Computed values

Q: What does r²SCAN give for Hg substituting for Al (HgAl) in AlInPAs [No. 25] (1 in 8)?
A: The unit cell dimension a is 4.090 angstrom, the unit-cell parameter b is 4.120 angstrom, the c-axis lattice parameter is 5.808 angstrom, the mean dopant–neighbour distance over the 4 closest atoms is 2.591 angstrom and the relative change in volume per atom is 1.306 %.

Task: estimate the MACE-MPA-0+D3(BJ) (machine-learned potential) result for the HgCd4Te5 (100) surface [No. 44] (9.4 Å film).
Answer: surface energy per unit area 0.3 J/m2

Q: What does PET-OMat-S (machine-learned potential) give for a neutral H vacancy defect (VH) in B2 cesium hydride (32-atom cell, H-rich)?
A: The E_form is 0.7 eV.

Task: estimate the rev-vdW-DF2 result for a sheet of α-GeSe [Pnma] (3 layers).
Answer: E_vac − E_VBM 4.8 eV
When GeSe (orthorhombic (GeS-type, Pnma)) is measured, the ionisation energy is 5.47 eV (photoemission).

Task: estimate the GGA-PBEsol result for the wolframite-type scandium tantalate (001) surface [No. 13] (7.7 Å film).
Answer: E_vac − E_VBM 6.5 eV

Q: What does GGA-PBE give for Pt8ZnMgAu2 [No. 8] (remark: doubtful: it includes the strain energy of another functional's geometry)?
A: The formation energy from the elements is -0.2 eV atom⁻¹.

Task: estimate the GGA-PBE result for In3SbP2 [No. 119].
Answer: volumetric mass density 4.933 g/cm3, avg. NN distance rNN 2.651 angstrom, unit cell dimension a 4.396 angstrom, c-axis lattice parameter 18.40 angstrom, average distance d_avg from Sb to the 4 nearest atoms 2.812 angstrom and average distance d_avg from P to the 4 nearest atoms 2.619 angstrom

Task: estimate the GGA-PBEsol result for In2PAs [No. 122].
Answer: lowest Γ-point phonon frequency excluding acoustic modes (imaginary reported as negative) 54.97 cm^-1

Q: What does GGA-PBE give for ZrCuSiP [P4/nmm]?
A: The theoretical band gap is 0.0 eV.

Task: estimate the HSE06@PBE result for Ag4Na4SeSTe2 [No. 107].
Answer: theoretical largest Eg near the Fermi energy 0.951 eV and theoretical gap between the highest occupied and lowest unoccupied levels 0.951 eV

Q: What does r²SCAN give for CsH2PO4 [P21/m]?
A: The average ε∞ is 2.337 and the mean long-wavelength refractive index is 1.529.
As measured, CsH2PO4 (P21/m) has a refractive index of 1.524 (at 589 nm, greatest principal value, optical microscopy).

Task: estimate the r2SCAN+D4 result for a (11-20) thin film of LiGaSe2 (lithium selenogallate) (about 8 Å thick (on the ordered crystal's own axes)).
Answer: E_vac − E_VBM 6.0 eV

Q: What does GGA-PBE give for the (001) surface of NiB [Cmcm] (5.9 Å film)?
A: The work function is 5.1 eV.

Q: What does GGA-PBE give for NiAl2O4 [Fd-3m]?
A: The highest spin moment of any atom is 1.570 Bohr magnetons.

Task: estimate the HSE06@PBE result for the (100) face of YTaO4 (yttrium tantalate) [No. 4] (15.3 Å film).
Answer: E_vac − E_VBM 8.0 eV

Task: estimate the HSE result for a 2D form of TiHfGe2Te8 [No. 8] (1 layer).
Answer: EA 4.0 eV

Task: estimate the PET-OMat-S (machine-learned potential) result for the Co3Mo (111) surface [No. 221] (8.2 Å film).
Answer: surface energy per unit area 2.3 J/m2

Q: What does r²SCAN give for the Lu4S5O (100) surface [No. 5] (19.6 Å film)?
A: The surface energy per unit area is 0.7 J/m2.

Q: What does r2SCAN+D3(BJ) give for a 2D form of AlOCl (aluminum oxide chloride) [No. 59] (2 layers)?
A: The avg. NN distance rNN is 2.001 angstrom, the separation of the outermost nuclei along the surface normal is 12.76 angstrom and the mean layer spacing is 7.780 angstrom.

Q: What does PBE+D3(BJ) give for a 2D form of AsSbSe2Te [No. 160] (1 layer)?
A: The energy of cleavage is 0.5 J/m2.

Task: estimate the GGA-PBEsol result for a 2D form of BN (boron nitride) [No. 187] (2 layers).
Answer: electron effective mass m* 0.50 m_e

Task: estimate the GGA-PBE result for the cubic boron arsenide (110) surface [No. 216] (10.2 Å film).
Answer: theoretical lowest direct band-gap energy E_dir 1.586 eV
When bulk BAs (zinc blende, F-43m) is measured, the smallest direct gap is 4.12 eV (300 K, spectroscopic ellipsometry).

Q: What does r²SCAN give for the (001) surface of Ni3Sn4 [C2/m] (15.3 Å film)?
A: The theoretical band gap is 0.0 eV.
When bulk Ni3Sn4 (C2/m) is measured, the band gap is 0 eV (metallic, no gap).

Task: estimate the GGA-PBEsol result for the chalcopyrite copper gallium selenide (110) surface (5.9 Å film).
Answer: surface energy per unit area 0.4 J/m2

Q: What does PET-OMAD-S (machine-learned potential) give for ScPdZnAl [F-43m]?
A: The Hill shear modulus is 35.86 GPa, the isotropic Young's modulus in the Voigt–Reuss–Hill (VRH) scheme is 97.24 GPa, the second-order elastic constant C11 is 133.2 GPa, the second-order elastic constant C12 is 102.1 GPa, the second-order elastic constant C44 is 62.15 GPa and the Poisson's ratio (Voigt–Reuss–Hill average) is 0.356.

Q: What does GGA-PBE give for GaAl3Sb4 [No. 156] (remark: doubtful: the cell and its end members may not have kept one structure)?
A: The ΔE_mix vs. P63mc AlSb and P63mc GaSb is 1.379 meV per atom.

Q: What does GGA-PBEsol give for the AlInCaO4 (11-20) surface [No. 160] (8.5 Å film)?
A: The surface energy per unit area is 0.7 J/m2.

Task: estimate the GGA-PBE result for the (100) face of ZrSiS (zirconium silicon sulfide) [No. 129] (8.9 Å film).
Answer: theoretical band gap 0.0 eV
In the lab, bulk ZrSiS (tetragonal layered, P4/nmm) shows a band gap of 0 eV (metallic, no gap).

Q: What does GGA-PBEsol give for Cu2AgNi [No. 11]?
A: The shortest interatomic distance is 2.460 angstrom.

Q: What does rev-vdW-DF2+U give for CrSiTe3 (chromium silicon telluride) [No. 148]?
A: The highest spin moment of any atom is 3.548 Bohr magnetons.
In the lab, CrSiTe3 (R-3) shows an ordered moment of 2.8 μB (rhombohedral van der Waals layered, single crystal, for Cr, 2 K, isothermal magnetization).

Q: What does PET-OMat-S (machine-learned potential) give for zinc-blende cadmium(II) sulfide?
A: The Hill shear modulus is 18.60 GPa, the isotropic Young's modulus in the Voigt–Reuss–Hill (VRH) scheme is 50.03 GPa, the second-order elastic constant C11 is 68.02 GPa, the second-order elastic constant C12 is 46.44 GPa, the second-order elastic constant C44 is 26.79 GPa and the Poisson's ratio (Voigt–Reuss–Hill average) is 0.344.
When CdS (P63mc) is measured, the Poisson's ratio is 0.38. When CdS (hexagonal, P63mc) is measured, the shear modulus is 15 GPa (293 K, polycrystal average from single-crystal data) and the Young's modulus is 42 GPa (polycrystal, 293 K).

Task: estimate the GGA-PBE result for a (11-20) film of MgZnSe2 (about 10 Å thick, with O for the outermost Se).
Answer: EA 3.6 eV